{"compound": "tetragonal CuYS2", "space_group": "No. 115", "method": "vdW-DF2", "remark": "without LO-TO splitting", "top optical phonon [cm-1]": 299}
{"compound": "rhombohedral iron platinum (FePt)", "space_group": "No. 166", "method": "SCAN", "density of states within about 0.2 eV of the Fermi level [states/eV per atom]": 0.724, "mean Fermi velocity [10⁵ m/s]": 4.878, "spin polarisation near the Fermi level [%]": -55.13, "largest spin moment on one atom [μB]": 3.081, "energy relative to the P4/mmm structure [meV/atom]": 178.9, "experimental value": "FePt (chemically ordered): ordered moment 2.8 μB (for Fe, neutron diffraction)"}
{"compound": "InGa3P3As", "space_group": "R3m", "method": "r2SCAN meta-GGA", "volume [Å³/atom]": 22.2}
{"compound": "HfTi2N3", "space_group": "C2/m", "system": "+1% biaxial strain in the (010) plane", "method": "SCAN", "density of states within about 0.4 eV of the Fermi level [states/eV per atom]": 0.387}
{"compound": "rhombohedral Sn2GeS6", "space_group": "No. 148", "system": "pressurized to 1 GPa", "method": "HSE06 hybrid DFT", "theoretical smallest direct gap [eV]": 2.161}
{"compound": "VPt", "space_group": "P4/mmm", "method": "r2SCAN meta-GGA", "volume [Å³/atom]": 14.0, "experimental value": "volume 14.08 Å³/atom (diffraction)"}
{"compound": "orthorhombic EuCd", "space_group": "No. 62", "method": "r2SCAN meta-GGA", "volume [Å³/atom]": 31.9}
{"compound": "trigonal PbSi3CGe3", "space_group": "No. 156", "method": "HSE06 hybrid DFT", "remark": "doubtful: it includes the strain energy of another functional's geometry", "energy of formation [eV/atom]": 0.35}
{"compound": "orthorhombic TaMnIr2", "space_group": "No. 47", "method": "DFT (PBEsol)", "remark": "not the ground state", "volume [Å³/atom]": 14.2}
{"compound": "monoclinic Nd2Ru2Al2C", "space_group": "No. 12", "method": "DFT (PBEsol)", "density [g/cm³]": 7.125, "mean distance to the nearest neighbour [Å]": 2.275, "lattice constant a [Å]": 10.91, "lattice constant b [Å]": 4.218, "lattice constant c [Å]": 7.297, "β of the conventional cell [°]": 129.4}
{"compound": "monoclinic InAg2SnBi", "space_group": "No. 12", "method": "HSE06 hybrid DFT", "volume [Å³/atom]": 25.5}
{"compound": "orthorhombic Co4Ni5Pt", "space_group": "No. 38", "system": "under +5.4% shear between [100] and [001]", "method": "r2SCAN meta-GGA", "net moment [μB/atom]": 1.15}
{"compound": "1T-NbS2", "space_group": "P-3m1", "system": "+2% uniaxial strain along [11-20]", "method": "LDA (VWN)", "density of states within about 0.2 eV of the Fermi level [states/eV per atom]": 0.634, "mean Fermi velocity [10⁵ m/s]": 4.314}
{"compound": "tetragonal TiFeN", "space_group": "No. 129", "system": "all spins aligned parallel", "method": "AM05", "volume [Å³/atom]": 10.1}
{"compound": "rhombohedral Nb2Fe3Mo", "space_group": "No. 166", "method": "DFT (PBEsol)", "volume [Å³/atom]": 13.4}
{"compound": "hexagonal Nb5Ge", "space_group": "No. 189", "method": "MACE-MPA-0 (machine-learned potential)", "energy of formation [eV/atom]": 0.05}